Computed values

Within r2SCAN+SOC, ordered Ba₀.₅Ca₀.₅SbN [P4̄m2] is found to have a mean atomic volume of 22.1 Å3/atom. Within r2SCAN+D3(BJ), ordered Ti₀.₅Hf₀.₅S₂ [P6̄m2] is found to have a mean atomic volume of 20.8 Å3/atom. HgTl₂PbCl₄ [C2/m] ((100) plane strained biaxially by -2%) was studied in DFT (r2SCAN), where its mean atomic volume equals 30.9 Å3/atom. Within r2SCAN+D3(BJ)-ATM+SOC, Ga₂InAs₃ [P3m1] is found to have a mean atomic volume of 24.3 Å3/atom. BaCu2Sb2 [P4/nmm] was studied in HISS, where its mean atomic volume equals 23.7 Å3/atom. NiCu4 [I4/m] (+1.2% biaxial strain in the (001) plane) was studied in hybrid DFT (HSE06), where its mean atomic volume equals 11.7 Å3/atom. Within N12-SX, CsAsN₂ [Fd3̄m] is found to have a mean atomic volume of 16.9 Å3/atom. Within DFT (r2SCAN), NaAlSi [P6̄m2] is found to have a mean atomic volume of 23.9 Å3/atom. Experiment gives NaAlSi (P4/nmm) a volume of 21.03 Å³/atom (diffraction). Within DFT (r2SCAN), GaAl2As3 [Imm2] (at 1 GPa) is found to have a mean atomic volume of 22.5 Å3/atom. Within OFR2, Rb₂TaSBr₅ [I4mm] is found to have a mean atomic volume of 31.0 Å3/atom. awaruite (Ni₃Fe) was studied in MACE-MPA-0 (machine-learned potential), where its mean atomic volume equals 11.2 Å3/atom. In the lab, it shows a volume of 11.14 Å³/atom (diffraction). PdNiP [P6̄2m] was studied in SevenNet-l3i5 (machine-learned potential), where its mean atomic volume equals 12.7 Å3/atom. Within DFT (r2SCAN), ZrN [P6₃/mmc] is found to have a mean atomic volume of 12.1 Å3/atom. In the lab, ZrN (Fm-3m) shows a volume of 11.99 Å³/atom (diffraction). Hf3ZrCN3 [Pm-3m] (+0.8% biaxial strain in the (110) plane) was studied in DFT (r2SCAN), where its mean atomic volume equals 12.1 Å3/atom. NbMo₂Ru₉ [P3̄m1] was studied in DFT (r2SCAN), where its mean atomic volume equals 14.2 Å3/atom. Within hybrid DFT (HSE06), MnNi₄ [Immm] (remark: doubtful: it relaxed to a cell whose proportions differ from the given one's by over 8%) is found to have a mean atomic volume of 11.8 Å3/atom. ordered Al₁.₅Ga₀.₅PN [I4/mmm] was studied in GAM, where its mean atomic volume equals 12.6 Å3/atom. Within MS-PBEl, MoWGe2Si2 [Cmmm] is found to have a mean atomic volume of 14.2 Å3/atom. Within DFT (PBEsol), BiGaO₃ [Pmc2₁] is found to have a mean atomic volume of 12.8 Å3/atom. ordered CdSn₀.₅Si₀.₅Sb₂ [I4̄] was studied in hybrid DFT (HSE06), where its mean atomic volume equals 32.5 Å3/atom. ScBiSe [I4/mmm] was studied in DFT (PBEsol), where its mean atomic volume equals 24.3 Å3/atom. Within DFT (r2SCAN), Cu₃AlNi₂O₆ [C2/m] is found to have a mean atomic volume of 10.2 Å3/atom. Within PBEsol+U, MgZn₂SeTe₂ [P3m1] is found to have a mean atomic volume of 27.4 Å3/atom. InGaAl2P3As [Cm] was studied in rev-vdW-DF2, where its mean atomic volume equals 22.7 Å3/atom. BaAg₂Pb₂ [I4/mmm] was studied in r2SCAN-L, where its mean atomic volume equals 29.6 Å3/atom. Within DFT (PBEsol), SnCd₃S₂Se₂ [R3m] is found to have a mean atomic volume of 21.9 Å3/atom. LiSr₂NS [P4/mmm] was studied in PBEsol+D3, where its mean atomic volume equals 19.9 Å3/atom. Within hybrid DFT (HSE06), HfNb₃Sn₂ [Amm2] is found to have a mean atomic volume of 19.5 Å3/atom. In₂BNP₂ [Cm] (uniaxial [001] strain of -1.5%) was studied in MACE-MPA-0 (machine-learned potential), where its mean atomic volume equals 17.3 Å3/atom. Within optPBE-vdW, Ta₂CN [P3m1] ((0001) plane strained biaxially by -3%) is found to have a mean atomic volume of 13.3 Å3/atom. Within SG4, WTaAl₁₀ [P312] is found to have a mean atomic volume of 15.5 Å3/atom. RbScS₂ [P3̄m1] was studied in DFT (PBEsol), where its mean atomic volume equals 23.7 Å3/atom. In experiments on RbScS2 (R-3m), the volume is 23.98 Å³/atom (293 K, diffraction).